First-principles data

orthorhombic InAlPAs in Pmm2, +0.75% equibiaxial strain in (001)
functional: DFT-PBEsol
a-axis length: 4.098 Å
unit-cell edge length b: 4.125 Å
unit cell dimension c: 5.722 Å
density: 4.252 g/cm³
nearest-neighbor distance averaged over all atoms: 2.457 Å
minimum first-shell coordination distance d_min of As: 2.466 Å

hcp Co
functional: DFT-PBEsol
net spin moment: 1.57 μB per atom
experimental value: saturation moment per atom 1.72 μB (from saturation magnetisation)

PdTaNbS6 in Cm, +1.5% uniaxial strain along [010]
functional: PBE+D3(BJ)
V/N: 18.7 Å³/atom

rhombohedral HgGeAsBi in R3m
functional: DFT (LDA)
D(E) averaged from about 0.2 eV below to about 0.2 eV above E_F: 0.515 states/eV per atom
mean carrier speed at the Fermi energy: 3.668 10⁵ m/s

Hf2ZrS6, 2D sheet
functional: DFT-PBEsol
hole eff. mass (directional harmonic avg.): 0.241 m_e

tetragonal CdAlS2F in P4/mmm, using the PbAlS2F cell parameters
functional: DFT-PBEsol
D(E) averaged from about 0.2 eV below to about 0.2 eV above E_F: 0.178 states/eV per atom
modulus of rigidity (Hill average): 36.55 GPa
modulus of elasticity (Hill average): 93.82 GPa
C11: 126.1 GPa
C12: 74.08 GPa
C13: 20.54 GPa

orthorhombic TaWGe4 in Cmmm
functional: PET-OMAD-S (machine-learned potential)
modulus of rigidity (Hill average): 119.3 GPa
modulus of elasticity (Hill average): 289.2 GPa

FeCoPtNi in Pmmm
functional: optB88-vdW
formation energy from the elements: -0.13 eV/atom

ScSbTe3, sheet
functional: DFT-PBE
remark: doubtful
calculated direct band gap: 0.944 eV

rhombohedral InGaAl2O6 in R3, -2% [0001] uniaxial strain
functional: DFT-r2SCAN
V/N: 9.6 Å³/atom

Al2PAs in R3m, -3.6% biaxial strain in the (11-20) plane
functional: DFT-PBEsol
E_strained − E_unstrained: 28.61 meV atom⁻¹
mean in-plane stress σ_∥ (positive = tensile): -5.887 GPa

orthorhombic YScGaN3 in Imm2
functional: DFT-r2SCAN
remark: doubtful: it includes the strain energy of another functional's geometry
formation energy from the elements: -1.35 eV/atom

orthorhombic In3GaP3Sb in Pmm2, +2.25% shear, axes [001] and [100]
functional: WC
E_strained − E_unstrained: 1.596 meV atom⁻¹
shearing stress (τ): 0.869 GPa

rhombohedral MnZrO3 in R-3, +0.8% [1-100] uniaxial strain
functional: DFT-PBEsol
V/N: 12.0 Å³/atom

MoP in P-6m2
functional: DFT-PBEsol
a-axis length: 3.206 Å
unit cell dimension c: 3.170 Å
density: 7.470 g/cm³
nearest-neighbor distance averaged over all atoms: 2.437 Å
experimental value: a = 3.23, c = 3.2 Å (WC type), density 7.34 g/cm³

orthorhombic AlGa2N3 in Cmc2_1, +3.6% [010] uniaxial strain
functional: HSE06@PBE
calculated band gap: 3.77 eV
experimental value: AlGa2N3 (alloy, P63mc): band gap 4.09 eV (film, photoluminescence peak)

GaInSe3, 2D sheet
functional: DFT-PBE
ionization energy: 6.04 eV

trigonal Al3As2Sb in P3m1, -1.5% equibiaxial strain in (11-20)
functional: PBE0@PBE
calculated direct band gap: 1.954 eV

rutile GeO2, -1% equibiaxial strain in (001)
functional: GW (G₀W₀@PBE)
calculated direct band gap: 3.225 eV
experimental value: unstrained GeO2 (rutile, P42/mnm): band gap 4.6 eV (single crystal, spectroscopic ellipsometry)

rhombohedral CdSnS2 in R3m
functional: PBE+D3(BJ)
remark: doubtful
average electronic part of the relative permittivity: 9.259
orientationally averaged refractive index in the long-wavelength limit: 3.043

rhombohedral Hf4NbC5 in R-3m
functional: SevenNet-0 (machine-learned potential)
formation energy from the elements: -0.92 eV/atom

Co6ZrSiGe5 in P-6m2, +1.5% uniaxial strain along [1-100], other dimensions held
functional: DFT-PBEsol
nearest-neighbor distance averaged over all atoms: 2.408 Å
minimum first-shell coordination distance d_min of Zr: 2.611 Å
largest Zr–ligand distance in the first coordination shell: 3.179 Å

monoclinic Nb2W2Mo in Cm, +3% equibiaxial strain in (001)
functional: PET-OMat-S (machine-learned potential)
E_strained − E_unstrained: 27.62 meV atom⁻¹
mean in-plane stress σ_∥ (positive = tensile): 9.032 GPa

tetragonal Sr2TiSnO6 in P4/m
functional: DFT-PBEsol
V/N: 12.6 Å³/atom

tetragonal SnGeSi6 in P-42m
functional: DFT (LDA)
calculated band gap: 0.00 eV

tetragonal NbAs in I4_1md
functional: PET-OMAD-S (machine-learned potential)
modulus of rigidity (Hill average): 75.12 GPa
modulus of elasticity (Hill average): 194.0 GPa
C11: 242.4 GPa
C12: 147.4 GPa
C13: 109.9 GPa
C33: 195.8 GPa

B3 TiN
functional: WC
incompressibility: 215 GPa
experimental value: TiN (rock-salt, Fm-3m): bulk modulus 318 GPa

B2 LaAg
functional: PBEsol+U
D(E) averaged from about 0.2 eV below to about 0.2 eV above E_F: 1.078 states/eV per atom
mean carrier speed at the Fermi energy: 4.615 10⁵ m/s

trigonal InGaAl2Sb4 in P3m1
functional: DFT-PBEsol
min. optical phonon freq. at Γ (imag. as negative): 23.19 1/cm

monoclinic CeYCo4Si4 in C2/m, under biaxial strain of +2% in the (001) plane, other dimensions fixed
functional: PET-OMat-S (machine-learned potential)
E_strained − E_unstrained: 11.59 meV atom⁻¹
mean in-plane stress σ_∥ (positive = tensile): 5.903 GPa

PdSe in P63/mmc, -1% uniaxial strain along [0001]
functional: DFT-PBE
mean carrier speed at the Fermi energy: 4.476 10⁵ m/s
E_strained − E_unstrained: 0.574 meV atom⁻¹
longitudinal stress in uniaxial tension (+) or compression (−): -1.016 GPa

trigonal Co10NiCu in P3m1, -0.8% equibiaxial strain in (0001)
functional: DFT-PBE
V/N: 10.9 Å³/atom